Task: estimate the PET-MAD-S 1.6 (machine-learned potential) result for LuAgSb4O12 (No. 2) (remark: without LO-TO splitting).
Answer: top zone-centre optical mode 794 cm^-1

Q: What does DFT (PBE) give for Pd (Fm-3m)?
A: The volume is 15.5 Å³/atom.
Experiment gives it a volume of 14.71 Å³/atom (diffraction).

Task: estimate the r2SCAN+rVV10 result for Zr2Si3C3Sn2 (No. 156) (at 4 GPa).
Answer: electronic density of states near the Fermi level (within about 0.2 eV) 0.484 states/eV per atom

Q: What does AM05 give for Pb2SeTe (No. 166) (at 0.5 GPa)?
A: The volume is 31.4 Å³/atom.

Task: estimate the r2SCAN meta-GGA result for Mg5Zn2O7 (No. 12) (+3% uniaxial strain along [010]).
Answer: static dielectric constant 14.6

Task: estimate the revTPSS result for cubic perovskite PbZrO3.
Answer: Voigt-Reuss-Hill Poisson ratio ν_VRH 0.288, longitudinal wave speed cL in a polycrystal 5.881 km/s, transverse sound velocity vt of the polycrystalline aggregate 3.209 km/s and θD^el 438.2 K

Task: estimate the PET-OMat-S+D3(BJ) (machine-learned potential) result for WSTe (No. 187).
Answer: volume 20.7 Å³/atom

Task: estimate the GW (G₀W₀@PBE) result for Ga2AlSb3 (No. 156).
Answer: calculated min. direct gap 0.848 eV

Q: What does DFT (PBE) give for HfPtS2Se2 (Pm) (+6.75% shear strain between [010] and [100]) (remark: doubtful)?
A: The CBM effective mass is 0.52 mₑ.

Q: What does DFT (PBEsol) give for bridgmanite (MgSiO3) (+0.75% uniaxial strain along [100])?
A: The calculated min. direct gap is 5.809 eV.
Measurements on unstrained MgSiO3 (enstatite, Pbca) find a band gap of 8.8 eV (300 K, normal-incidence specular reflectance).

Q: What does WC give for InAlP2 (P-4m2) (on the lattice of InGaP2)?
A: The calculated min. direct gap is 1.686 eV.
In the lab, Al0.5In0.5P (alloy, F-43m) shows a smallest direct gap of 2.61 eV (film, 6e+17 carriers per cm³, p-type cladding layer in laser structure, photoreflectance).

Q: What does SevenNet-l3i5 (machine-learned potential) give for CeB6 (No. 221) (+0.5% uniaxial strain along [111])?
A: The volume is 10.0 Å³/atom.
Experimentally, unstrained CeB6 (Pm-3m) has a volume of 10.14 Å³/atom (298 K, diffraction).

Task: estimate the r2SCAN meta-GGA result for Hf2Mo2N3 (No. 160).
Answer: electronic density of states near the Fermi level (within about 0.2 eV) 0.546 states/eV per atom

Task: estimate the DFT (PBE) result for GeSi2O6 (No. 5) (-1% uniaxial strain along [001]).
Answer: CBM effective mass 0.63 mₑ

Task: estimate the SevenNet-0 (machine-learned potential) result for Pd3Nb2Se8 (No. 55) (at 3 GPa).
Answer: volume 21.2 Å³/atom

Task: estimate the HSE06 hybrid DFT result for Pb4SnSe3Te2 (No. 8).
Answer: calculated min. direct gap 0.796 eV